Calculated properties

In the lab, Tl2CdSnSe4 (I-42m) shows a = 8.049, c = 6.857 Å (polycrystal, powder X-ray diffraction). PBEsol gives Tl2CdSnSe4 in I-42m a lattice parameter along the a axis of 7.973 Å and a unit-cell edge length c of 6.821 Å.
HSEsol predicts that Ba3Bi2TeO9 in P-3c1 has a ΔEf of -2.0 eV per atom.
As measured, CeB4 (P4/mbm) has a = 7.208, c = 4.092 Å (UB4 type). r²SCAN+D4 gives CeB4 in P4/mbm a lattice parameter along the a axis of 7.157 Å and a unit-cell edge length c of 4.061 Å.
revPBE gives o-terbium manganite (remark: the highest of several in any direction) a νLO(Γ) of 643 cm⁻¹.
Experiment gives YbSe (Fm-3m) a bulk modulus of 61 GPa. PBEsol gives rock-salt YbSe in Fm-3m a bulk modulus of 59 GPa.
Experimentally, LaMg (Pm-3m) has a = 3.973 Å (CsCl type). LDA gives CsCl-type LaMg a lattice parameter along the a axis of 3.860 Å.
revPBE gives ZrSnS3 in Pnma (remark: it relaxed far from the starting structure) a ΔEf of -1.1 eV per atom.
As measured, YAlO3 (perovskite, Pnma) has a formation enthalpy of -1813.4 kJ/mol (298 K). PBEsol gives YAH (yttrium orthoaluminate) a ΔEf of -3.3 eV per atom.